Q: What does r2SCAN give for Cu2Al2HfSnO8 (No. 44)?
A: The magnetic moment per atom is 0.0 μB per atom.

Measurements on unstrained InN (P63mc) find a band gap of 0.7 eV (300 K, direct).
Task: estimate the PW91 result for rocksalt indium(III) nitride (No. 225) (+2.4% (001) biaxial strain).
Answer: calculated energy gap 0.0 eV

Q: What does vdW-DF-cx give for BiAlO3 (No. 167)?
A: The calculated energy gap is 2.3 eV.

Task: estimate the PBE result for CuGe3Te4 (No. 65).
Answer: heat of formation 0.0 eV/atom

Task: estimate the LDA result for Ge2C3 (No. 166) (P = 4.5 GPa).
Answer: mean density of states in a window of roughly ±0.2 eV centred on EF 0.167 states/eV per atom

Task: estimate the PBE+rVV10L result for Ca2ZrHfO6 (Fm-3m).
Answer: CBM effective mass 0.51 m_0

Task: estimate the PBEsol result for AgAsS2 (No. 148) (+2% (0001) biaxial strain).
Answer: energy relative to the unstrained structure 2.865 meV/atom and avg. in-plane stress (+ = tension) 1.182 GPa

Q: What does LDA give for a sheet of ZrPI (+3% biaxial strain in its plane)?
A: The calculated min. direct gap is 1.872 eV.

Task: estimate the SevenNet-0 (machine-learned potential) result for NiBi2 (No. 12) (-2.4% (001) biaxial strain).
Answer: atomic volume 23 A^3/atom

Measurements on Cu2ZnSnSe4 (I-4) find a formation enthalpy of -391.91 kJ/mol (298 K, calorimetry from elements).
Task: estimate the PET-MAD-S 1.6 (machine-learned potential) result for Cu2ZnSnSe4 (I-42m).
Answer: heat of formation -0.5 eV/atom

Task: estimate the r2SCAN result for RuNiAl2 (No. 225).
Answer: mean density of states in a window of roughly ±0.2 eV centred on EF 0.376 states/eV per atom and average electron speed at the Fermi level 4.514 10⁵ m/s

Q: What does PBEsol give for WCrB8 (No. 12) (+0.8% (010) biaxial strain)?
A: The a-axis lattice constant is 7.500 Å, the b-axis lattice constant is 2.893 Å, the unit-cell edge length c is 7.466 Å, the mass per unit volume is 6.681 g/cc, the mean distance to the closest neighbouring atom is 1.845 Å and the shortest B–neighbor distance in the first coordination shell is 1.755 Å.

Task: estimate the LDA result for GePb3C4 (No. 25).
Answer: mean density of states in a window of roughly ±0.2 eV centred on EF 0.331 states/eV per atom

Q: What does GFN1-xTB (tight binding) give for Ge5Si9 (No. 160) ((0001) in-plane biaxial strain of -4.5%, no out-of-plane cell relaxation)?
A: The calculated energy gap is 0.0 eV.

Task: estimate the PET-OMat-S (machine-learned potential) result for Pb4CdS4Se (No. 8).
Answer: heat of formation -0.5 eV/atom

Task: estimate the MACE-MPA-0+D3(BJ) (machine-learned potential) result for ScAlO3 (scandium aluminate) (No. 161).
Answer: heat of formation -3.5 eV/atom

Q: What does PBEsol give for NiPdGeSi (Pm) (-2% biaxial strain in the (100) plane)?
A: The a-axis lattice constant is 5.580 Å, the b-axis lattice constant is 3.383 Å, the unit-cell edge length c is 5.798 Å, the mass per unit volume is 8.066 g/cc, the mean distance to the closest neighbouring atom is 2.357 Å and the shortest Ni–neighbor distance in the first coordination shell is 2.349 Å.

In experiments on unstrained Si3N4 (hexagonal), the density is 3180 kg/m³.
Task: estimate the PBE result for willemite-II Si3N4 (I-43d) (-1% uniaxial strain along [001]).
Answer: mass per unit volume 3.423 g/cc, mean distance to the closest neighbouring atom 1.753 Å, shortest N–neighbor distance in the first coordination shell 1.753 Å, longest N bond length in the first coordination shell 1.755 Å and average lateral strain 0.339 %

Task: estimate the PBEsol result for Cs2AgAsCl6 (P4/mmm).
Answer: heat of formation -1.2 eV/atom

Task: estimate the PET-OMat-S (machine-learned potential) result for CoCu3 (No. 65).
Answer: bulk modulus 154 GPa

In the lab, SnSb (Fm-3m) at ambient pressure shows a volume of 28.79 Å³/atom (diffraction).
Q: What does r2SCAN give for SnSb (P6/mmm) (at 3 GPa)?
A: The atomic volume is 27 A^3/atom.

Task: estimate the HSE06@PBE result for Mg3ZnO4 (No. 221) (shear strain of +1.2% between the [001] and [110] directions).
Answer: calculated energy gap 4.0 eV

Q: What does rev-vdW-DF2 give for SnGe4STe4 (No. 160) ([11-20] axis strained by +1.5%, remaining dimensions unchanged) (remark: doubtful)?
A: The harmonic average of the effective mass of holes over crystal directions is 0.201 m_0.

When unstrained ZnMn3O7 (R-3) is measured, a = 7.55, c = 14.22 Å (X-ray diffraction).
Q: What does PBEsol give for ZnMn3O7 (R-3) (-1% biaxial strain in the (0001) plane)?
A: The a-axis lattice constant is 7.432 Å, the unit-cell edge length c is 14.47 Å, the mass per unit volume is 4.927 g/cc, the mean distance to the closest neighbouring atom is 1.867 Å, the shortest O–neighbor distance in the first coordination shell is 1.838 Å and the longest O bond length in the first coordination shell is 1.954 Å.